DFT results

Within DFT (r2SCAN), Ba2InRuO6 (space group P-3m1) is found to have a volume of 14.4 Å³/atom. When it is measured, the volume is 14.34 Å³/atom (diffraction).

PrHfSbO$_{6}$ (space group P312, No. 149) was studied in hybrid DFT (HSE06) (remark: without spin-orbit coupling), where its least vertical distance from the electrons' band to the next, near its edge, in HSE06, up to 5 eV equals 2.38 eV.

Within r2SCAN+rVV10, CaCo$_{2}$As$_{2}$ (space group I4/mmm, No. 139) is found to have an energy of formation of -0.61 eV/atom.

L12 MnNi3 (space group Pm-3m) was studied in r2SCAN+rVV10, where its volume equals 11.1 Å³/atom. In experiments on it, the volume is 11.60 Å³/atom (diffraction).

The (100) surface of Bi2SeS2 (space group Pnma) was studied in r2SCAN+rVV10, where its surface energy equals 0.26 J/m2.

RbPdCd$_{3}$ (space group Imma, No. 74) was studied in r2SCAN+rVV10, where its energy of formation equals -0.16 eV/atom.

In$_{2}$SnTe (space group I-42d, No. 122) (temperature: 300) was studied in Boltzmann equation in PET-MAD, on a structure that the potential relaxed and DFT didn't, where its share of the lattice thermal conductivity that is tunnelling between modes at 300 K by the Boltzmann equation in a learned potential equals 1.62 %, its share of the heat-carrying phonons' scattering that is by four-phonon collisions at 300 K by the Boltzmann equation in a learned potential equals 15.5 %, its free path beyond which half of the heat is carried at 300 K by the Boltzmann equation in a learned potential equals 139.3 nm, its lattice thermal conductivity along a at 300 K by the Boltzmann equation in a learned potential equals 5.53 W/(m K), its lattice thermal conductivity along b at 300 K by the Boltzmann equation in a learned potential equals 5.53 W/(m K) and its lattice thermal conductivity along c at 300 K by the Boltzmann equation in a learned potential equals 5.37 W/(m K).

Li$_{24}$RuNb$_{7}$O$_{32}$ (space group R3m, No. 160) was studied in DFT (r2SCAN), where its density equals 4.03 g/cm³, its energy above competing phases equals 2 meV/atom and its cohesive energy equals 5.34 eV/atom.

Within DFT (r2SCAN), the (110) surface of AgZn2InPo4 (space group I-42m) (remark: on the ZnPo side of (110), C next to Zn, H to Po and Zn) is found to have a barrier to splitting adsorbed CH4 in r2SCAN of 2.09 eV, a barrier to splitting gaseous CH4 in r2SCAN of 2.014 eV and a transition-state energy for splitting CH4 in r2SCAN of 2.01 eV.

ScHf$_{3}$N (space group Pmn2$_{1}$, No. 31) was studied in DFT-PBEsol, where its volume equals 18.1 Å³/atom.

Mg3V4(PO4)6 (space group P-1) was studied in r2SCAN+U, where its largest atomic moment equals 1.51 μB, its magnetisation equals 0.00 T and its lead of parallel spins over the best other order equals -10 meV per magnetic atom.

RbSc$_{2}$Cl$_{6}$ (space group C2/m, No. 12) was studied in DFT (r2SCAN), where its density equals 2.35 g/cm³, its energy above competing phases equals 5 meV/atom and its cohesive energy equals 4.21 eV/atom.

V$_{3}$MoO$_{4}$(PO$_{4}$)$_{4}$ (space group P2, No. 3) was studied in r2SCAN+rVV10 (remark: the magnetic order is undecided), where its net moment equals 0.04 μB/atom.

Within r2SCAN+rVV10, TlBiTe$_{2}$ (space group R-3m, No. 166) is found to have a volume of 34.7 Å³/atom.

Hf$_{2}$Zr$_{3}$N$_{4}$ (space group C2/m, No. 12) was studied in DFT (r2SCAN), where its bulk modulus equals 228 GPa.

Within DFT (r2SCAN), Tl$_{2}$Cu$_{2}$SnTe$_{4}$ (space group Ibam, No. 72) is found to have a volume of 30.9 Å³/atom.

Within r2SCAN+rVV10, CdSiN$_{2}$ (space group I-42d, No. 122) is found to have a density of 5.99 g/cm³, an energy above competing phases of 5 meV/atom and a cohesive energy of 4.72 eV/atom.

A (111) slab of Mn$_{4}$FeGe (space group Cmmm, No. 65) was studied in DFT (r2SCAN), where its surface energy equals 1.79 J/m2.

SbTeS$_{2}$ (space group P1, No. 1) was studied in vdW-DF-cx, where its calculated band gap equals 0.51 eV.

ordered Mg$_{0.75}$Zn$_{0.25}$Se (space group P-43m, No. 215) (carriers: holes) was studied in full matrix elements in PBEsol, on HSE06's bands, where its hole mobility from full matrix elements equals 21 cm²/(V s).

Within DFT (r2SCAN), Fe$_{4}$Ni$_{15}$Sn (space group P4/mmm, No. 123) is found to have a bulk modulus of 203 GPa.

LiTi4N5 (space group I4/m) was studied in DFT (r2SCAN), where its energy of formation equals -1.79 eV/atom.

A (010) slab of K$_{2}$Cr$_{4}$O$_{13}$ (space group Pc, No. 7) was studied in DFT (r2SCAN) (remark: on (010), next to K and O), where its barrier to splitting adsorbed H2 in r2SCAN equals 1.52 eV, its barrier to splitting gaseous H2 in r2SCAN equals 1.465 eV and its transition-state energy for splitting H2 in r2SCAN equals 1.46 eV.

Within r2SCAN+rVV10, AgIn$_{2}$SbTe$_{2}$ (space group I-4m2, No. 119) is found to have a density of 5.82 g/cm³, an energy above competing phases of 16 meV/atom and a cohesive energy of 2.97 eV/atom.